[PBE] hexagonal BaBPF10 (P-62m): lattice constant a = 10.58 Å, lattice constant c = 6.249 Å, density = 3.036 g/cm³, mean distance to the nearest neighbour = 1.628 Å; vs expt.: a = 10.225, c = 6.154 Å (single crystal, 200 K, single-crystal X-ray diffraction)
[PBEsol] monoclinic TiPdNi2Si4 (Pm): volume = 13.2 Å³ per atom
[PBEsol] cubic NiCu2 (Fm-3m): density = 7.886 g/cm³, mean distance to the nearest neighbour = 2.333 Å, lattice constant a = 5.389 Å, mean distance from the Cu site to its 4 nearest neighbours = 2.333 Å
[HSEsol] orthorhombic ordered ZnS0.2Se0.6Te0.2 (Imm2): calculated smallest direct gap = 1.847 eV
[SevenNet-l3i5 (machine-learned potential)] tetragonal InLiO (P4/mmm): shear modulus (Hill average) = 51.64 GPa, Young's modulus (Hill average) = 128.8 GPa, highest zone-centre vibration of the computed cell = 430.1 cm⁻¹
[PBEsol] TaMo2N3 (P-3m1), +0.75% biaxial strain in the (10-10) plane: lattice constant c = 17.23 Å, density = 11.31 g/cm³, mean distance to the nearest neighbour = 2.179 Å, shortest distance from Ta to its first shell of neighbours = 2.197 Å, longest distance from Ta to its first shell of neighbours = 2.204 Å, strain normal to the (10-10) plane = -0.607 %
[PBE+D3(BJ)] monoclinic ordered SnS0.75Se1.25 (Cm), Cm order with 50% unlike pairs: energy relative to the Cm order with 46% unlike pairs = 0.825 meV/atom
[PBEsol] monoclinic IrCoSi2 (P21), -1.2% uniaxial strain along [001]: volume = 12.0 Å³ per atom